{"formula": "tetragonal CuSn3O4", "sg": "P4mm", "case": "under an applied pressure of 1.5 GPa", "xc": "r²SCAN+rVV10", "mean atomic volume [Å³ per atom]": 15.6}
{"formula": "alpha-SrSi2", "xc": "MACE-MPA-0 (machine-learned potential)", "mean atomic volume [Å³ per atom]": 23.3, "measured": "volume 23.26 Å³/atom (diffraction)"}
{"formula": "Pb2Si2CGe3", "sg": "Pm", "xc": "SevenNet-0 (machine-learned potential)", "mean atomic volume [Å³ per atom]": 24.2}
{"formula": "Li2AuAl3O6", "sg": "C2/m", "xc": "DFT-PBE", "mean atomic volume [Å³ per atom]": 10.6}
{"formula": "Heusler MnCo2Si", "sg": "Fm-3m", "xc": "DFT-PBE", "mean atomic volume [Å³ per atom]": 11.2, "measured": "volume 11.09 Å³/atom (diffraction)"}
{"formula": "cubic TaC", "xc": "rev-vdW-DF2", "mean atomic volume [Å³ per atom]": 11.1, "measured": "volume 11.04 Å³/atom (diffraction)"}
{"formula": "chalcopyrite AgAlTe2", "case": "(001)-plane biaxial strain: -0.8%", "xc": "PET-OMat-S (machine-learned potential)", "mean atomic volume [Å³ per atom]": 31.3, "measured": "unstrained AgAlTe2 (I-42d): volume 29.31 Å³/atom (diffraction)"}
{"formula": "tetragonal Ba2ZrTiO6", "sg": "P4mm", "case": "initial structure: P4mm", "xc": "MACE-MPA-0 (machine-learned potential)", "mean atomic volume [Å³ per atom]": 14.5}
{"formula": "rhombohedral In2GaAl2P5", "sg": "R3m", "xc": "PET-MAD-S 1.6 (machine-learned potential)", "mean atomic volume [Å³ per atom]": 22.5}
{"formula": "monoclinic Ge4Si5C5", "sg": "Cm", "xc": "DFT-r2SCAN", "mean atomic volume [Å³ per atom]": 13.7}
{"formula": "tetragonal TiZnGa2", "sg": "P4/mmm", "case": "+1.5% strain applied along the [001] axis", "xc": "PET-OMat-S (machine-learned potential)", "mean atomic volume [Å³ per atom]": 15.5}
{"formula": "Hf2WMoN4", "sg": "C2/m", "case": "at 3 GPa", "xc": "DFT-PBEsol", "mean atomic volume [Å³ per atom]": 10.6}